{"compound": "Bi1 Ca4 Cl2 P1", "space_group": "P2/m, No. 10", "method": "HSE06", "volume [A^3/atom]": 29}
{"compound": "FrBiF6", "space_group": "R-3", "method": "r2SCAN+SOC", "volume [A^3/atom]": 20}
{"compound": "Co5 Rh1", "space_group": "P4/mmm, No. 123", "method": "r2SCAN+rVV10", "volume [A^3/atom]": 11}
{"compound": "Ge2 O8 Ti1 Zr1", "space_group": "Immm, No. 71", "method": "rigid-ion Morse (force field)", "volume [A^3/atom]": 11}
{"compound": "NaCl-type CdSe", "system": "external pressure of 0.5 GPa", "method": "CHGNet 0.3.0 (machine-learned potential)", "volume [A^3/atom]": 24, "measured": "CdSe (P63mc) at ambient pressure: volume = 28.05 Å³/atom (diffraction)"}
{"compound": "LaNiSi2", "space_group": "R-3m", "method": "HSE06", "volume [A^3/atom]": 18}
{"compound": "Ba2 F2 O1 Se2 V2", "space_group": "I4/mmm, No. 139", "system": "+1.5% uniaxial strain parallel to [100]", "method": "AM05", "remark": "not the ground state; doubtful", "volume [A^3/atom]": 18}
{"compound": "O6 Sn1 Ti1 Zn2", "space_group": "R3, No. 146", "method": "HSE06", "volume [A^3/atom]": 11}
{"compound": "Ag1 K1 O2", "space_group": "C2/c, No. 15", "method": "PBEsol", "volume [A^3/atom]": 20}
{"compound": "Ag1 Pd1 Ti2", "space_group": "P4/mmm, No. 123", "method": "r2SCAN+SOC", "volume [A^3/atom]": 16}
{"compound": "Ca3 Ga2 Pt4 Sr1", "space_group": "C2, No. 5", "method": "HISS", "volume [A^3/atom]": 22}
{"compound": "Mo1 Si8 Ta1 W2", "space_group": "Pmmm, No. 47", "method": "r²SCAN", "volume [A^3/atom]": 14}
{"compound": "BaCu2Si2N", "space_group": "Fmmm", "method": "PBEsol", "volume [A^3/atom]": 16}
{"compound": "Cd1 Mg1 S1 Se1", "space_group": "Pmm2, No. 25", "system": "(001) biaxial strain, ε = -1.5%", "method": "PET-OMAD-S (machine-learned potential)", "volume [A^3/atom]": 20}
{"compound": "La1 Ni1 Si1 Zn1", "space_group": "R3m, No. 160", "method": "PET-OMat-S (machine-learned potential)", "volume [A^3/atom]": 19}
{"compound": "Ag1 Cd1 Li1 Se3 Si1 Te1", "space_group": "P1, No. 1", "method": "HSE06", "volume [A^3/atom]": 26}